Simulation summary

compound & space group & case & theory & remark & mean atomic volume [A^3/atom] & experiment \\
\hline
Cd2TeSe & P-4m2 & -1.5% biaxial strain in the (001) plane & PW91 & - & 32.6 & - \\
AgMn3Zn2 & Cmmm & - & GGA-PBEsol & - & 13.8 & - \\
ordered In0.5Ga0.5As0.5Sb0.5 & R3m & at 6 GPa & LDA & - & 25.2 & - \\
S8Sn3Zr & R-3m & - & MACE-MPA-0 (machine-learned potential) & - & 24.2 & - \\
CFNaO3Zn & P-6m2 & at 4 GPa & LDA & - & 10.2 & - \\
F14Ni3Sr4 & P-62m & - & PBE+U & - & 13.9 & - \\
Al3AsPSb & Cm & - & GGA-PBE & - & 24.7 & - \\
Ti6CP5 & P2/m & - & GGA-PBEsol & - & 14.1 & - \\
ordered GaTe0.5Se0.5 & P-6m2 & +2.4% biaxial strain in the (0001) plane & PET-OMat-S+D3(BJ) (machine-learned potential) & - & 28.0 & - \\
Cl6NbTi & Fm-3m & at 2 GPa & GGA-PBEsol & - & 26.1 & - \\
ordered LiTa0.5Nb0.5O3 & R3 & - & GGA-PBEsol & - & 10.5 & - \\
GeHfO8Sn2 & Pmmm & - & r²SCAN & - & 11.6 & - \\
bcc Cr & - & at 3 GPa & ADP (force field) & - & 11.8 & Cr (Im-3m) at ambient pressure: volume 11.99 Å³/atom (diffraction) \\
ZnTiCO & R3m & +0.5% biaxial strain in the (10-10) plane & GGA-PBE & - & 12.9 & - \\
O6Pb2RuTi & I4/m & -0.8% uniaxial strain along [001] & GGA-PBEsol & - & 12.0 & - \\
ordered Mg0.25Cd0.5Zn0.25O & R3m & - & SevenNet-0 (machine-learned potential) & - & 14.6 & - \\
CoFe3MnNi3 & Pmm2 & at 6 GPa & MACE-MPA-0 (machine-learned potential) & - & 11.2 & - \\
Pb2ZnSSe2 & I-4m2 & - & GGA-PBE & - & 32.8 & - \\
Ga6N5P & Cm & +3% uniaxial strain along [010] & GFN1-xTB (tight binding) & - & 14.8 & - \\
Hf4N6NbZr & P3m1 & +1.5% biaxial strain in the (0001) plane & r²SCAN & - & 11.7 & - \\
Bi2Ni3Sn2 & C2/m & - & PET-OMat-S (machine-learned potential) & - & 19.7 & - \\
α-Li3N & - & -0.5% biaxial strain in the (0001) plane & r²SCAN & - & 10.8 & unstrained Li3N (P6/mmm): volume 11.36 Å³/atom (diffraction) \\
ordered Hf0.25Zr0.75O2 & Amm2 & at 15 GPa & PET-MAD-S 1.6 (machine-learned potential) & - & 10.5 & - \\
SiC3 & P-4m2 & - & GGA-PBE & - & 8.1 & - \\
Al2CrFeGe2 & P-4m2 & +3% biaxial strain in the (100) plane & PET-OMat-S (machine-learned potential) & - & 15.6 & - \\
Al2CoCu & P4/mmm & - & LDA & - & 11.7 & - \\
ordered In0.5Al0.5SnO3 & R3 & +1% biaxial strain in the (0001) plane & PET-OMat-S+D3(BJ) (machine-learned potential) & - & 12.6 & - \\
LiS2Sb & I4_1/amd & at 4 GPa & GGA-PBEsol & - & 18.5 & - \\
α-quartz O2Si & - & - & revPBE & - & 13.3 & volume 12.55 Å³/atom (diffraction) \\
ε-FeSi & - & - & GGA-PBEsol & - & 10.7 & - \\
ordered TiW0.5Mo0.5Al6 & I4/mmm & - & EAM (force field) & doubtful: it relaxed to a cell whose proportions differ from the given one's by over 8% & 16.9 & - \\
AlCo2IrTi2 & Amm2 & +1.5% biaxial strain in the (100) plane & vdW-DF-cx & - & 13.5 & - \\